Calculated properties

Within r²SCAN, LiTlF4 [I4_1/a] is found to have a computed electronic band gap of 3.43 eV.
Within an optimally tuned hybrid with spin-orbit coupling, Lu2HgF8 [Cm] is found to have a computed electronic band gap of 8.03 eV.
Within HSE06, Lu4B2O9 [P2_1/c] is found to have a computed electronic band gap of 6.08 eV.
Within HSE06, CsLuS2 [I-42d] is found to have a computed electronic band gap of 4.07 eV.
Cu4Hf3O8 [R-3m] was studied in HSE06, where its computed electronic band gap equals 3.23 eV.
NaLaO2 [I4_1/amd] was studied in G0W0 with spin-orbit coupling, where its computed electronic band gap equals 5.20 eV.
RaBaFeWO6 [P4_2/mmc] was studied in r²SCAN+U, where its computed electronic band gap equals 1.75 eV.
Within HSE06+D3, SiS2 [P2_1/c] is found to have a computed electronic band gap of 3.92 eV.
Within r²SCAN+rVV10, Rb2Nb2O5S [P4mm] is found to have a computed electronic band gap of 1.72 eV.
Within r²SCAN+rVV10, Zr2MoO6 [P-1] is found to have a computed electronic band gap of 0.34 eV.
Within r²SCAN+U, K2HgCoO4 [C2] is found to have a computed electronic band gap of 1.50 eV.
Within r²SCAN+rVV10, KLaSiSe4 [P2_1] is found to have a computed electronic band gap of 2.54 eV.
half-Heusler TiIrSb was studied in HSE06, where its computed electronic band gap equals 1.69 eV. As measured, it has an optical gap of 2.4 eV (diffuse reflectance).
PbSnS2 [P21/m] was studied in HSE06, where its computed electronic band gap equals 1.21 eV. Measurements on PbSnS2 (Pnma) find an optical gap of 1.05 eV.
Tl4SnTe3 [R-3m] was studied in HSE06, where its computed electronic band gap equals 0.00 eV.
Within HSEsol, Mg3TeSe2 [Imm2] is found to have a computed electronic band gap of 2.86 eV.